With r2SCAN meta-GGA, we obtain for pyrochlore scandium disilicate in Fd-3m a directional harmonic mean hole mass ⟨1/m_h*⟩⁻¹ of 1.408 m0, a G_VRH of 164.6 GPa, a polycrystalline Young's modulus (Hill) of 409.7 GPa, a c11 of 533.2 GPa, a c12 of 135.0 GPa and a c44 of 144.8 GPa. Experiment gives Sc2Si2O7 (beta (type C), C2/m) a Young's modulus of 229 GPa (ceramic, 300 K, nanoindentation).
With HSE06 hybrid DFT, we obtain for a Be atom occupying an Al lattice site (BeAl) (site 1 of 3) in monoclinic Al5GaAs4Sb2 in P2 (sublattice concentration 1/10) a calculated largest E_g near the Fermi energy of 1.336 eV and a calculated E_LUMO − E_HOMO of 0.000 eV.
Calculations on a Hf atom occupying a Nb lattice site (HfNb) in tetragonal Al11NbTi4 in P4mm (sublattice concentration 1/4) with HSE06 hybrid DFT yield an electronic density of states near the Fermi level (within about 0.4 eV) of 0.314 states/eV per atom.
Calculations on an As atom occupying a S lattice site (As_{S}) (site 2 of 10) in trigonal VZr2Hf2S10 in P3m1 (sublattice concentration 1/30) with MACE-MPA-0+D3(BJ) (machine-learned potential) yield a substitution energy E_sub of 2.10 eV.